Simulation summary

Co2TaSi2 [I4/mmm]
functional: HSE06 hybrid DFT
calculated E_gap: 0.00 eV

Ti5Al2C3 [R-3m], +1% uniaxial strain along [11-20]
functional: HSE06 hybrid DFT
calculated E_gap: 0.00 eV

SrMg₃PbN₄ [P1̄], P1 ordering, 27% unlike pairs
functional: HSE06 hybrid DFT
remark: doubtful: a label or description may not fit the structure that was computed
calculated E_gap: 1.55 eV

Pt₅Al₇ [Amm2]
functional: r2SCAN meta-GGA
calculated E_gap: 0.00 eV

Cs₂InF₅ [P4/mmm], +1.5% (001) biaxial strain
functional: MS2
calculated E_gap: 5.46 eV

cadmium dolomite (MgCdC₂O₆), under uniaxial strain of -3% in the [112̄0] direction
functional: r2SCAN meta-GGA
calculated E_gap: 4.38 eV

SnSi₄C₅ [P3m1]
functional: HSE12
calculated E_gap: 1.79 eV

Cs₂CaMn₂Te₄ [C2/m]
functional: r2SCAN meta-GGA
calculated E_gap: 1.96 eV

C₁₆H₄Cl₄N₄ [P1̄]
functional: HSE06+D3
calculated E_gap: 2.37 eV

Ag₂HfSO₆ [Fm3̄m], at 10 GPa
functional: WC
calculated E_gap: 2.05 eV

MgBeSnPbAs₄ [C2], I4̄-ordered
functional: SCAN0
calculated E_gap: 1.50 eV

monoclinic AgCNS, under uniaxial strain of -3% in the [100] direction
functional: DFT (PBEsol)
remark: doubtful: it relaxed to a cell whose proportions differ from the given one's by over 8%
calculated E_gap: 2.16 eV
observed: AgCNS (C2/c): band gap = 3.4 eV (powder, nanostructure, diffuse reflectance)

AlGaS₂Te [Cc]
functional: r2SCAN0
calculated E_gap: 3.88 eV

SrPtGe3 [I4mm], -1.5% biaxial strain in the (001) plane
functional: rev-vdW-DF2
calculated E_gap: 0.00 eV
observed: unstrained SrPtGe3 (BaNiSn3 type, I4mm): band gap = 0 eV (a metal, no gap)

Hg₂MgSTe₂ [I4̄m2], -0.5% (110) biaxial strain
functional: HSE06 hybrid DFT
calculated E_gap: 0.98 eV

SrRuFeO₆ [P3̄1c]
functional: HSE06 hybrid DFT
calculated E_gap: 1.75 eV

CaCuFeGe2 [I-4m2]
functional: r2SCAN meta-GGA
remark: not the ground state
calculated E_gap: 0.00 eV

SrCa₂In₂As₄ [P1], Cm-ordered
functional: HSE06 hybrid DFT
calculated E_gap: 0.90 eV

Hf₂SiGeO₈ [Cmmm]
functional: HSE06 hybrid DFT
calculated E_gap: 3.35 eV

alpha-YC₂, +3.6% shear, axes [100] and [001]
functional: DFT (PBEsol)
calculated E_gap: 0.00 eV
observed: unstrained YC2 (CaC2 type (C11a), body-centred tetragonal, I4/mmm): band gap = 0 eV (a metal, no gap)

Pb₂MgSn₂S₅ [R3̄m]
functional: HSE06 hybrid DFT
calculated E_gap: 0.30 eV

4H-SnS₂ [P6₃mc], at 2 GPa
functional: DD-RSH-CAM
calculated E_gap: 2.06 eV
observed: SnS2 (4-layer polytype, P63mc) at ambient pressure: band gap = 2.22 eV (optical absorption)

Ag8CuBi3 [P3m1]
functional: HISS
calculated E_gap: 0.00 eV

AgC₂N₃ [Pnma]
functional: HSE06 hybrid DFT
calculated E_gap: 4.76 eV